Calculated properties

MoHgO$_4$ (P2/c) was studied in DD-r2SCANH, where its calculated smallest direct gap equals 3.329 eV and its median energy of the optical transitions equals 6.552 eV.

Ga$_6$NiLi (P4/mmm) was studied in GGA-PBEsol, where its bulk modulus equals 64 GPa.

Sn$_3$Cl$_2$Br$_4$ (P$\bar{3}$m1) was studied in HSE12s, where its onset of strong absorption (10 per μm) equals 3.780 eV, its reflectance at 589 nm equals 16.61 %, its refractive index at 589 nm equals 2.376, its extinction coefficient at 589 nm equals 0.000, its refractive index at 193 nm equals 1.846 and its extinction coefficient at 193 nm equals 1.879.

Within HSE06, Sn$_2$PdNiO$_8$ (Imm2) (remark: doubtful) is found to have a calculated band gap of 1.19 eV.

Within SevenNet-l3i5 (machine-learned potential), Rb$_3$SbF$_6$ (R3) is found to have a volume of 22.0 Å³ per atom.

Within MS-PBEl, Sn$_2$Eu$_3$Se$_2$Te$_3$ (C2/m) (remark: doubtful: it includes the strain energy of another functional's geometry) is found to have an energy of formation of -1.22 eV per atom.

Within GGA-PBEsol, Sn$_2$CoPd$_2$Au (P3m1) (remark: without LO-TO splitting) is found to have a top optical phonon of 207 cm⁻¹.

ordered SnS$_{0.5}$Se$_{1.5}$ (C2/m) (C2/m site ordering, fraction of unlike pairs = 46%) was studied in r2SCAN+D3(BJ), where its volume equals 32.1 Å³ per atom.

TaCr$_3$Cu$_2$S$_8$ (R$\bar{3}$m) (FM configuration) was studied in r²SCAN, where its volume equals 17.6 Å³ per atom.

PdK$_2$Se$_2$ (Cmc2$_1$) (with the lattice vectors of K$_2$PdS$_2$) was studied in GGA-PBEsol, where its onset of strong absorption (10 per μm) equals 1.818 eV, its refractive index at 589 nm equals 3.487, its refractive index at 193 nm equals 1.797 and its extinction coefficient at 193 nm equals 1.152.

Within r²SCAN, Al$_2$CrNb$_3$B$_2$ (P3m1) is found to have a density of states within about 0.2 eV of the Fermi level of 0.465 states/eV per atom, a shear modulus (Hill average) of 107.1 GPa, a Young's modulus (Hill average) of 263.8 GPa, an elastic constant C11 of 292.2 GPa, an elastic constant C12 of 86.22 GPa and an elastic constant C13 of 117.1 GPa.

Within PET-OMAD-S (machine-learned potential), CaAg$_2$Cl$_4$ (C2/m) (with the lattice vectors of Ag$_2$CaBr$_4$) is found to have a bulk modulus of 11 GPa.

ZnAu$_5$Ag$_4$ (P2/m) was studied in GGA-PBEsol, where its lowest optical phonon at the zone centre (negative if imaginary) equals 41.83 cm⁻¹.

Rh$_5$V$_4$Nb (P4/mmm) was studied in PET-OMat-S (machine-learned potential), where its energy of formation equals -0.37 eV per atom.

Au2Al2GeO6 (C2/m) was studied in GGA-PBEsol, where its mean electron mass equals 0.58 electron masses.

Within LDA, Ni$_8$N (Fm$\bar{3}$m) (uniaxial strain ε = +1% along [001]) is found to have a density of states within about 0.2 eV of the Fermi level of 1.424 states/eV per atom, a spin polarisation near the Fermi level of -36.94 % and a largest spin moment on one atom of 0.568 μB.

ordered K$_{0.5}$Na$_{0.5}$BaBr$_3$ (R3) was studied in HSE06, where its energy of formation equals -2.20 eV per atom.

Within HSE06, Nb$_3$Se$_4$ (P6$_3$/m) is found to have a volume of 21.6 Å³ per atom. Experiment gives it a volume of 21.48 Å³/atom (diffraction).

GaSc$_5$Te$_4$ (I4/m) (at a pressure of 2 GPa) was studied in r²SCAN, where its change in volume equals -2.897 %.

Mg7CuO8 (R-3m) was studied in GGA-PBEsol, where its net moment equals 0.06 μB per atom.

Within PET-MAD-S 1.6 (machine-learned potential), Y$_2$SeO$_6$ (I$\bar{4}$2m) (biaxially strained by -2% in the (110) plane) is found to have an energy relative to the unstrained cell of 8.931 meV/atom and a mean in-plane stress, positive in tension of -5.446 GPa.

brookite TiO$_2$ (Pbca) ([100] axis strained by +1.5%, remaining dimensions unchanged) was studied in rigid-ion Morse (force field), where its energy relative to the unstrained cell equals 2.556 meV/atom and its uniaxial stress, positive in tension equals 4.912 GPa.

Within HSE06, Ge$_6$SnSe$_8$ (R$\bar{3}$) is found to have a calculated smallest direct gap of 0.943 eV.

Within HSE06, ordered Ge$_{1.5}$Si$_{1.5}$C (Pm) (under biaxial strain of +1.5% in the (001) plane, other dimensions fixed) is found to have a calculated band gap of 0.00 eV.

Within r²SCAN, ordered Ta$_{0.5}$Nb$_{0.5}$Au$_3$Zn$_2$ (P4/mmm) (at a pressure of 10 GPa) is found to have a change in volume of -5.492 %.

Within vdW-DF, In4Ga2Te3Se3 (P3m1) (+1.2% biaxial strain in the (0001) plane) is found to have a calculated band gap of 0.21 eV.

Within r²SCAN, FeB-type ZrSi is found to have a volume of 17.7 Å³ per atom. When ZrSi (Pnma) is measured, the volume is 17.41 Å³/atom (diffraction).

CoAlCu$_{10}$ (P$\bar{6}$2m) was studied in MACE-MPA-0 (machine-learned potential), where its volume equals 12.1 Å³ per atom.

Within HSE06, AlSc$_4$AgSe$_8$ (P$\bar{4}$2m) is found to have a lattice constant a of 5.997 Å, a lattice constant c of 11.46 Å, a density of 3.812 g/cm³, a mean distance to the nearest neighbour of 2.490 Å, a shortest distance from Ag to its first shell of neighbours of 2.677 Å and a longest distance from Ag to its first shell of neighbours of 2.677 Å.

Within LDA, Co$_3$AlY$_2$ (R$\bar{3}$m) is found to have an energy of formation of -0.37 eV per atom.

Al$_4$Ru$_5$W (P4/mmm) was studied in PET-OMAD-S (machine-learned potential) (remark: without LO-TO splitting), where its top optical phonon equals 357 cm⁻¹.

AlIr$_3$ (I4/mcm) (at a pressure of 15 GPa) was studied in GGA-PBEsol, where its volume equals 13.3 Å³ per atom.